Computed values

Compound; Space group; System; Method; Remark; Result; experimental value
L10 PtFe; P4/mmm; -; EAM (force field); -; V/N 12.8 Å^3/atom; volume 13.70 Å³/atom (diffraction)
antiperovskite CdCNi₃; -; -; MACE-MPA-0 (machine-learned potential); -; V/N 11.5 Å^3/atom; -
HfSe2; -; sheet; PBE0@PBE; -; theoretical minimum direct band gap 3.113 eV; -
bismuth(III) telluride; -; nanosheet; PBE+D3(BJ); -; electron affinity 4.29 eV; -
trigonal TiMoSiGe; P3m1; 1 + 1 superlattice; rSCAN; -; electronic DOS in a window of about ±0.4 eV centered on the Fermi energy 0.572 states/eV per atom; -
CoNiSi2Ge2; R-3m; 4 + 4 superlattice; MACE-MPA-0 (machine-learned potential); -; V/N 14.3 Å^3/atom; -
trigonal Zn₂SeS; P3m1; 4 + 4 superlattice; GLLB-SC; -; theoretical energy gap 2.53 eV; -
vacancy-ordered double perovskite cesium tin(IV) chloride; -; -; GGA-PBEsol; -; V/N 30.8 Å^3/atom; volume 30.78 Å³/atom (diffraction)
GeSi2; I41/amd; -; GFN1-xTB (tight binding); -; V/N 22.8 Å^3/atom; -
WSSe; -; nanosheet, two layers, parallel, Se over S; vdW-DF; -; bilayer binding energy 0.247 J m⁻²; -
fcc gold; -; -; GGA-PBEsol; -; electronic DOS in a window of about ±0.4 eV centered on the Fermi energy 0.284 states/eV per atom; -
MnBi₂Te₄; -; nanosheet, two layers, turned 180°, Te over Bi; rSCAN; doubtful; electron affinity 4.11 eV; -
Pd2SiGe; Pmc21; 1 + 1 superlattice; PET-OMat-S (machine-learned potential); -; θD from the mean sound velocity 313.1 K; -
orthorhombic Ti₄Si₂PbGe; Pmmm; 1 + 1 superlattice; GGA-PBE; doubtful: the cell's symmetry or starting geometry may have kept it from a lower structure; electronic DOS in a window of about ±0.4 eV centered on the Fermi energy 0.729 states/eV per atom; -
MoSeTe; -; nanosheet; PBE+D3(BJ); -; "lattice constant a 3.393 Å; average nearest-neighbor distance 2.600 Å; out-of-plane distance between the outermost atoms 3.498 Å"; -
wurtzite AlAs; P63mc; -; GGA-PBEsol; -; hole effective mass mh* harmonically averaged over directions 0.282 mₑ; -
trigonal SrMg₂N₂; P3̄m1; -; GGA-PBE; -; hole effective mass mh* harmonically averaged over directions 0.471 mₑ; -
cubic Nb₃Hg; Pm3̄n; -; r²SCAN; -; electronic DOS in a window of about ±0.4 eV centered on the Fermi energy 1.228 states/eV per atom; -
Hf2CoP; P21/m; -; GGA-PBE; -; E_f -0.94 eV per atom; -
Pb4GeCSn2; P3m1; 1 + 1 superlattice; r²SCAN; -; "ρ_calc 7.534 g/cm3; average nearest-neighbor distance 2.589 Å; lattice constant a 4.398 Å; unit-cell parameter c 15.14 Å; average distance between Ge and its 4 nearest neighbours 2.698 Å; average distance between C and its 4 nearest neighbours 2.487 Å"; -
orthorhombic Mo₂Ni₂Cu₂AlIr; Pmmm; 1 + 1 superlattice; PET-OMat-S (machine-learned potential); -; E_f 0.03 eV per atom; -
trigonal CrFeCN; P3m1; 4 + 4 superlattice; PET-OMat-S (machine-learned potential); -; E_f 0.04 eV per atom; -
molybdenum disulphide; -; nanosheet, two layers, turned 180°, S over Mo; WC; -; ionization potential 5.47 eV; -
Cd2Hg2S2TeSe; Pm; 1 + 1 superlattice; GGA-PBE; -; "ρ_calc 6.237 g/cm3; average nearest-neighbor distance 2.641 Å; lattice constant a 7.588 Å; b 4.382 Å; unit-cell parameter c 7.612 Å; lattice angle β of the conventional cell 109.4 °"; -
indium monoselenide; -; nanosheet, two layers, turned 180°, Se over Se; LDA; -; electron affinity 4.64 eV; -
BiSbSeTe₂; -; nanosheet; HSE06; -; theoretical minimum direct band gap 1.453 eV; -
hexagonal Mg₂AuAgZn₂; P6̄m2; -; GGA-PBE; -; E_f -0.27 eV per atom; -
SiSSe; -; nanosheet, two layers, parallel, Se over Se; HSE06@PBE; doubtful; ionization potential 6.37 eV; -
hexagonal Ta₂SnPbS₄; P6̄m2; 2 + 2 superlattice; RPBE; doubtful: it includes the strain energy of another functional's geometry; E_f -0.74 eV per atom; -
orthorhombic TaNbN₂; Pmm2; -; LAK; -; electronic DOS in a window of about ±0.4 eV centered on the Fermi energy 0.048 states/eV per atom; -
Sb₂SeTe₂; -; nanosheet, two layers, turned 180°, Te over Se; MS2; -; theoretical minimum direct band gap 0.431 eV; -
rutile SnO2; P42/mnm; -; rigid-ion Morse (force field); -; V/N 12.0 Å^3/atom; volume 11.97 Å³/atom (diffraction)